Calculated properties

Compound & Symmetry & Case & Theory & Remark & Result & expt. \\
\hline
MoNi₄ & I4/m, tetragonal & +3% biaxial strain parallel to (001), zero out-of-plane strain & AM05 & - & density of states N(E) averaged over approximately EF ± 0.2 eV 1.091 states/eV per atom & - \\
Na₂GeCl₄ & Cmmm, orthorhombic & - & revTPSS & - & mean atomic volume 25.0 A^3/atom & - \\
MgCuF4 & P21/c & - & DFT (PBEsol) & - & bulk modulus B0 93 GPa & - \\
NiTa₂O₆ (nickel tantalate) & P4₂/mnm, tetragonal & - & HSE06 hybrid DFT & - & maximum site-projected spin moment 1.758 μ_B & ordered moment = 1.93 μB (tri-rutile, for Ni, 2 K, neutron powder diffraction) \\
Li₂Ca₂SbBi & P6̄m2, hexagonal & - & optB88-vdW & - & isotropic shear modulus μ (Hill approximation) 29.87 GPa; VRH-averaged elastic modulus E 70.33 GPa; elastic stiffness c11 86.87 GPa; elastic stiffness c12 17.16 GPa; elastic stiffness c13 19.93 GPa & - \\
ordered In₀.₇₅Ga₀.₂₅P₀.₇₅As₀.₂₅ & Cm, monoclinic & - & MACE-MPA-0 (machine-learned potential) & - & lowest optical phonon frequency at Γ (imaginary shown as negative) 55.19 cm^-1 & - \\
Ag₂CdGeSe₃Te & Cm, monoclinic & +1.6% biaxial strain parallel to (010), zero out-of-plane strain & HSEsol & - & calculated VBM–CBM gap 0.58 eV & - \\
Cu₃TaS₂Te₂ & Cmm2, orthorhombic & - & r2SCAN meta-GGA & - & mean atomic volume 23.5 A^3/atom & - \\
In₂Ga₄PSb₅ & P3m1, trigonal & - & WC & - & heat of formation -0.10 eV/atom & - \\
YCu₂Zn₃ & P6/mmm, hexagonal & - & DFT (PBEsol) & - & lowest optical phonon frequency at Γ (imaginary shown as negative) 81.95 cm^-1; phonon-limited basal-plane resistivity at room temperature 16.14 μΩ·cm; c-axis electron-phonon resistivity at room temperature 11.84 μΩ·cm; λ 0.391; electron mean free path at room temperature 7.920 nm & - \\
Ca₄PbTe₅ & I4/mmm, tetragonal & +3.6% shear deformation between [100] and [001] & r2SCAN meta-GGA & without LO-TO splitting & highest-frequency Γ mode without LO–TO splitting 187 cm^-1 & - \\
ZnHfN₂ & I4̄2d, tetragonal & - & HSE06 hybrid DFT & doubtful: it includes the strain energy of another functional's geometry & heat of formation -0.96 eV/atom & - \\
SnSO & P2₁2₁2, orthorhombic & - & DFT-LDA & - & mean atomic volume 18.1 A^3/atom & - \\
ScPtPdIn & F4̄3m, cubic & - & DFT (PBEsol) & - & lowest optical phonon frequency at Γ (imaginary shown as negative) 84.42 cm^-1 & - \\
NbVF₆ & I4/mmm, tetragonal & - & rMS-RPBEl & doubtful: it includes the strain energy of another functional's geometry & heat of formation -2.70 eV/atom & - \\
TaV₄CN₄ & P3m1, trigonal & - & HSE06 hybrid DFT & - & calculated VBM–CBM gap 0.00 eV & - \\
Cu₇AgS₄ & Cm, monoclinic & - & rVV10 & - & average nearest-neighbor distance around Ag (CN = 6) 2.700 Å & - \\
NbAu₅ & Cmmm, orthorhombic & - & DFT (PBEsol) & - & isotropic shear modulus μ (Hill approximation) 33.06 GPa; VRH-averaged elastic modulus E 93.44 GPa; Poisson's ratio (Voigt–Reuss–Hill average) 0.413; polycrystalline longitudinal elastic wave velocity vl 3.583 km/s; shear sound speed (polycrystalline) 1.378 km/s; Debye temperature from elastic constants 180.5 K & - \\
rutile TiO2 & P42/mnm & - & DFT (PBEsol) & - & calculated VBM–CBM gap 1.87 eV & band gap = 3.1 eV (rutile) \\
HfGeO₄ (hafnium germanate) & I4₁/amd, tetragonal & - & DFT (PBEsol) & - & mean atomic volume 11.5 A^3/atom & HfGeO4 (I41/a): volume = 10.34 Å³/atom (diffraction) \\
BaAg₂Se₂ & I4₁/amd, tetragonal & - & HSE06 hybrid DFT & - & mean atomic volume 30.2 A^3/atom & - \\
La₂Rh₄FeNiB₂ & I4/mmm, tetragonal & - & DFT (PBEsol) & - & mean atomic volume 14.5 A^3/atom & - \\
ordered Zn₂Si₀.₅Ge₀.₅O₄ & F4̄3m, cubic & - & HSE06+BSE & - & n at 589 nm including e–h interaction 1.934 & - \\
B₅P₃AsSb & R3m, rhombohedral & - & DFT (PBEsol) & - & heat of formation -0.10 eV/atom & - \\
LaHS2 & P21/m & -1% uniaxial strain along [100] & r2SCAN meta-GGA & - & mean atomic volume 22.3 A^3/atom & - \\
LiSr2CuSb2 & P-6m2 & on the lattice of LiSr2CuAs2 & TPSSh & - & calculated direct band gap 0.840 eV & - \\
HfVS2Te2 & P-3m1 & - & optB88-vdW & - & mean atomic volume 23.2 A^3/atom & - \\
CuIn & P63/mmc & +3% uniaxial strain along [1-100] & r2SCAN meta-GGA & - & density of states N(E) averaged over approximately EF ± 0.2 eV 0.409 states/eV per atom; avg. Fermi velocity vF 10.78 10⁵ m/s; strain-induced change in total energy 1.372 meV atom⁻¹; σ (uniaxial, tension positive) 1.080 GPa & - \\
CsKNaSb & P3̄m1, trigonal & - & MACE-MPA-0 (machine-learned potential) & - & lowest optical phonon frequency at Γ (imaginary shown as negative) 32.60 cm^-1 & - \\
CaZnP & C2/m, monoclinic & - & DFT (PBEsol) & - & lowest optical phonon frequency at Γ (imaginary shown as negative) 125.0 cm^-1 & - \\
TaW₂N₃ & R32, rhombohedral & - & DFT (PBEsol) & - & crystallographic density Dx 15.91 g/cc; mean nearest-neighbour (NN) spacing 2.192 Å; lattice parameter a 4.982 Å; unit-cell parameter c 8.601 Å; average distance from the W site to its 6 nearest neighbors 2.193 Å & - \\
RbMgTlF₄ & I4mm, tetragonal & (001) plane strained biaxially by -1.2% & r²SCAN+D4 & - & mean atomic volume 15.9 A^3/atom & - \\